{"compound": "molybdenum rhenium sulfide (MoReS₄)", "space_group": "Cm, No. 8", "system": "2D sheet, 1 layer thick", "method": "PBE+D3(BJ)", "average nearest-neighbor distance [Å]": 2.391, "z_max − z_min of the atomic positions [Å]": 3.304, "unit-cell parameter a [Å]": 3.102, "cell length b [Å]": 5.493}
{"compound": "TiVO4", "space_group": "Pmc21", "method": "LDA+U", "calculated bandgap energy [eV]": 1.1}
{"compound": "indium monosulfide (InS)", "space_group": "R3m, No. 160", "system": "2D sheet, 4 layers thick", "method": "HSE06@PBE", "calculated bandgap energy [eV]": 1.7, "expt.": "bulk InS (orthorhombic, Pnnm): band gap = 1.9 eV"}
{"compound": "dolomite CaMgC₂O₆", "space_group": "R3̄, No. 148", "system": "neutral carbon monovacancy (V_C), 40-atom supercell, elemental reference states", "method": "GGA-PBEsol", "E_f [eV]": 10.0}
{"compound": "L10 iron platinum", "system": "(110) facet, 11.4 Å thick film", "method": "MACE-MPA-0 (machine-learned potential)", "specific surface energy [J/m2]": 2.0}
{"compound": "Y-V-Al compound YVAl₆", "space_group": "I4mm, No. 107", "system": "(100) facet, 6.0 Å thick film", "method": "LDA", "remark": "doubtful: it includes the strain energy of another functional's geometry", "specific surface energy [J/m2]": 1.6}
{"compound": "hexagonal diamond silicon", "system": "(112̄0) facet, hydrogen-terminated film, 11.4 Å thick", "method": "GGA-PBE", "conduction band minimum below the vacuum level [eV]": 3.5}
{"compound": "ordered Mg₀.₅Zn₀.₅SnO₃", "space_group": "R3, No. 146", "system": "neutral magnesium on the zinc site (Mg_Zn), cell size N_atoms = 40", "method": "GGA-PBE", "remark": "doubtful: the result may have an error that comes from the set-up or the analysis", "average outward displacement of the defect's nearest neighbors [Å]": -0.016}
{"compound": "yttrium platinum antimonide (YPtSb)", "space_group": "F4̄3m, No. 216", "system": "germanium on the antimony site (Ge_Sb), 25% Ge substitution", "method": "LDA", "calculated largest energy gap near the Fermi level [eV]": 0.499, "calculated ε(lowest unoccupied) − ε(highest occupied) [eV]": 0.000, "expt.": "undoped YPtSb (F-43m): band gap = 0.16 eV (high-temperature resistivity)"}
{"compound": "Li4Mg2AuGa", "space_group": "R3m", "system": "(11-20) surface, 6.9 Å film", "method": "RPBE+D3", "remark": "doubtful: it includes the strain energy of another functional's geometry", "specific surface energy [J/m2]": 1.1}
{"compound": "ordered Ga₀.₅Al₀.₅N", "space_group": "P3m1, No. 156", "system": "(112̄0) facet, 7.8 Å thick film", "method": "HSE06@PBE", "calculated smallest valence-to-conduction band gap at the same k-point [eV]": 3.489}
{"compound": "scandium bismuth aluminum oxide (ScBi₂AlO₆)", "space_group": "R3, No. 146", "method": "r²SCAN", "directionally averaged hole effective mass (harmonic mean) [m0]": 1.637}
{"compound": "ordered Zr₀.₅Ti₀.₅SSe", "space_group": "P3̄m1, No. 164", "system": "neutral sulfur on the selenium site (S_Se), cell size N_atoms = 24", "method": "PBE+D3(BJ)", "remark": "doubtful", "average DOS within approximately ±0.4 eV of the Fermi level [states/eV per atom]": 0.259}
{"compound": "Mg-Ag-Zn compound Mg₂AgZn", "space_group": "Fm3̄m, No. 225", "system": "(110) facet, 11.7 Å thick film", "method": "GGA-PBE", "E_vac − EF [eV]": 4.0}
{"compound": "Mn-Cr-Ga compound MnCrGa₂", "space_group": "Fm3̄m, No. 225", "method": "LDA", "V/N [Å^3/atom]": 12}
{"compound": "tin germanide (SnGe₅)", "space_group": "Imm2, No. 44", "system": "+1.6% biaxial strain in the (100) plane ({110} of the parent cubic lattice)", "method": "LDA", "average DOS within approximately ±0.4 eV of the Fermi level [states/eV per atom]": 0.079}